DFT results

GGA-PBEsol gives B2 InPd a shear elastic modulus of 35 GPa and a modulus of elasticity of 96 GPa.
r²SCAN predicts that Tl2Ti2O7 (C2/m) has a shear elastic modulus of 31 GPa and a modulus of elasticity of 85 GPa.
r2SCAN+U predicts that barium bismuth cobalt oxide (BaBi<sub>2</sub>Co<sub>2</sub>O<sub>8</sub>) (R-3) has a shear elastic modulus of 24 GPa and a modulus of elasticity of 63 GPa.
r2SCAN+rVV10 gives cinnabar-type HgSe (P3<sub>1</sub>21) a shear elastic modulus of 14 GPa and a modulus of elasticity of 36 GPa. Experimentally, HgSe (F-43m) has a shear modulus of 14.8 GPa (isotropic average of measured elastic constants).
r²SCAN gives TiSi5O12 (C2) a shear elastic modulus of 33 GPa and a modulus of elasticity of 73 GPa.
r²SCAN gives PtSbAs (P2<sub>1</sub>3) a shear elastic modulus of 82 GPa and a modulus of elasticity of 204 GPa.
r2SCAN+rVV10 predicts that cesium gallium antimonide (CsGa<sub>5</sub>Sb<sub>6</sub>) (P4<sub>2</sub>/nnm) has a shear elastic modulus of 23 GPa and a modulus of elasticity of 57 GPa.
GGA-PBEsol gives Mo<sub>3</sub>O<sub>7</sub>F<sub>2</sub> (Amm2) a shear elastic modulus of 89 GPa and a modulus of elasticity of 231 GPa.
GGA-PBEsol predicts that ZnLi<sub>2</sub>GeSe<sub>4</sub> (I-4) has a shear elastic modulus of 16 GPa and a modulus of elasticity of 41 GPa.
r2SCAN+U+rVV10 predicts that nickel titanium oxide (Ni<sub>2</sub>TiO<sub>4</sub>) (Fd-3m) has a shear elastic modulus of 74 GPa and a modulus of elasticity of 198 GPa.
r²SCAN gives strontium ytterbium hafnium oxide (SrYbHf<sub>2</sub>O<sub>6</sub>) (Pmn2<sub>1</sub>) a shear elastic modulus of 93 GPa and a modulus of elasticity of 236 GPa.
r2SCAN+U predicts that Ru<sub>2</sub>FeSrBa<sub>4</sub>O<sub>12</sub> (P4) has a shear elastic modulus of 58 GPa and a modulus of elasticity of 148 GPa.
r²SCAN predicts that Ag<sub>7</sub>Y<sub>2</sub>O<sub>2</sub>Br<sub>7</sub>Cl<sub>2</sub> (I4/mmm) has a shear elastic modulus of 14 GPa and a modulus of elasticity of 38 GPa.
GGA-PBEsol predicts that InZr<sub>2</sub>C MAX phase (P6<sub>3</sub>/mmc) has a shear elastic modulus of 89 GPa and a modulus of elasticity of 217 GPa.
r²SCAN gives Si<sub>2</sub>B<sub>7</sub>P<sub>7</sub> (R3m) a shear elastic modulus of 146 GPa and a modulus of elasticity of 332 GPa.
r2SCAN+U gives Sm2VO5 (Pnma) a shear elastic modulus of 65 GPa and a modulus of elasticity of 168 GPa.